We ran r²SCAN on hexagonal Na$_{2}$Cu$_{5}$S$_{5}$ (P6$_{3}$/mmc) and found that its average volume per atom is 17 Å3/atom.
We ran r2SCAN+rVV10 on tetragonal RbAuSe$_{2}$ (P4/mbm) and found that its average volume per atom is 29 Å3/atom.
We ran r²SCAN on orthorhombic K$_{2}$As$_{3}$ (Fmmm) and found that its average volume per atom is 32 Å3/atom.
When Tl3AsO4 (P63) is calculated with r²SCAN, the average volume per atom is 22 Å3/atom.
Experimentally, KNO3 (Pnma) has a volume of 15.96 Å³/atom (298 K, diffraction). We ran GGA-PBE on alpha-nitrate of potash (Pnma) and found that its average volume per atom is 17 Å3/atom.
We ran r²SCAN on D03 Ti$_{3}$Nb and found that its average volume per atom is 18 Å3/atom.
When InF3 (R-3c) is measured, the volume is 15.19 Å³/atom (diffraction). When InF3 (Fd-3m) is calculated with GGA-PBE, the average volume per atom is 22 Å3/atom.
When trigonal ThSbSe$_{2}$ (P$\bar{3}$m1) is calculated with r2SCAN+rVV10, the average volume per atom is 34 Å3/atom.
We ran r²SCAN on tetragonal Li$_{8}$N$_{2}$Se (I4$_{1}$md) and found that its average volume per atom is 11 Å3/atom.
When rhombohedral BaNiSb$_{2}$O$_{6}$ (R3) is calculated with r2SCAN+U, the average volume per atom is 13 Å3/atom.
Measurements on Cu3TeS3Cl (R3m) find a volume of 20.34 Å³/atom (293 K, diffraction). When rhombohedral Cu$_{3}$TeS$_{3}$Cl (R3m) is calculated with GGA-PBE, the average volume per atom is 21 Å3/atom.
As measured, HoAu (Pm-3m) has a volume of 22.20 Å³/atom (diffraction). When B2 HoAu is calculated with GGA-PBE, the average volume per atom is 23 Å3/atom.
We ran r²SCAN on Cs2Ba4Si2O8(O2) (I4/m) and found that its average volume per atom is 18 Å3/atom.
When monoclinic AlMoO$_{4}$ (C2/m) is calculated with r2SCAN+U, the average volume per atom is 10 Å3/atom.
We ran r²SCAN on orthorhombic W$_{2}$Mn$_{3}$B$_{5}$ (Amm2) and found that its average volume per atom is 9 Å3/atom.
We ran GGA-PBE on rhombohedral Cs$_{3}$LuCl$_{6}$ (R$\bar{3}$c) and found that its average volume per atom is 41 Å3/atom.
We ran r2SCAN+rVV10 on monoclinic HgAu$_{2}$S$_{2}$ (C2/c) and found that its average volume per atom is 25 Å3/atom.
When monoclinic Cs$_{3}$MnO$_{4}$ (P2$_{1}$/m) is calculated with r2SCAN+U, the average volume per atom is 24 Å3/atom.
When cubic CrSbS (P2$_{1}$3) is calculated with r²SCAN, the average volume per atom is 20 Å3/atom.
We ran HSEsol on tetragonal CsCuMoSe$_{4}$ (I$\bar{4}$) and found that its average volume per atom is 28 Å3/atom.
We ran r²SCAN on triclinic Fe$_{2}$B$_{2}$O$_{5}$ (iron(II) pyroborate) (P$\bar{1}$) and found that its average volume per atom is 10 Å3/atom.
When cubic W$_{6}$Ni$_{16}$Si$_{7}$ (Fm$\bar{3}$m) is calculated with r²SCAN, the average volume per atom is 12 Å3/atom.
We ran HSE on Ac4NiMn3O12 (R-3) and found that its average volume per atom is 12 Å3/atom.
In the lab, CaPdF6 (R-3) shows a volume of 14.18 Å³/atom (diffraction). We ran r²SCAN on CaPdF6 (R-3) and found that its average volume per atom is 14 Å3/atom.